Computed values

In5AlP5Sb (space group P3m1) by PET-OMAD-S (machine-learned potential) -> average volume per atom 25.8 Å3/atom
XeN2O4F2 (space group P-1) by r2SCAN+D3(BJ) -> average volume per atom 15.8 Å3/atom
CaNiF6 (space group R-3), +2.4% biaxial strain parallel to (11-20) by PBEsol+U -> average volume per atom 12.6 Å3/atom
ZnHg4S2Se3 (space group I-4m2) by r2SCAN -> average volume per atom 26.7 Å3/atom
α-CF4 by rVV10 -> average volume per atom 12.6 Å3/atom; vs measured: volume 13.32 Å³/atom (diffraction)
LiNbTe2 (space group P6_3/mmc) by WC -> average volume per atom 22.7 Å3/atom
Ni2Cu (space group P-3m1) by AM05 -> average volume per atom 10.6 Å3/atom
CsKPdSe2 (space group Imm2) by PBEsol -> average volume per atom 29.2 Å3/atom
CoAg2Cu (space group P4/mmm) by EAM (force field) -> average volume per atom 14.6 Å3/atom
Ni4Cu5Sn3 (space group P3m1), +0.5% biaxial strain parallel to (11-20) by PBEsol -> average volume per atom 13.2 Å3/atom
WO3 (space group Pbcn), at 8 GPa by r2SCAN -> average volume per atom 12.1 Å3/atom; vs measured: WO3 (P21/c) at ambient pressure: volume 13.24 Å³/atom (diffraction)
Sn3PbO8 (space group Pm), -1% biaxial strain parallel to (001) by PBEsol -> average volume per atom 12.0 Å3/atom
Mg2MnPN4 (space group Fmm2) by HISS -> average volume per atom 11.0 Å3/atom
Ta4TiPt3 (space group Cmmm) by PBEsol -> average volume per atom 16.2 Å3/atom
MgZnSn2P4O16 (space group C2/m) by r2SCAN -> average volume per atom 11.4 Å3/atom
alpha-Al4SiC4 by PBEsol -> average volume per atom 11.2 Å3/atom; vs measured: volume 11.20 Å³/atom (298 K, diffraction)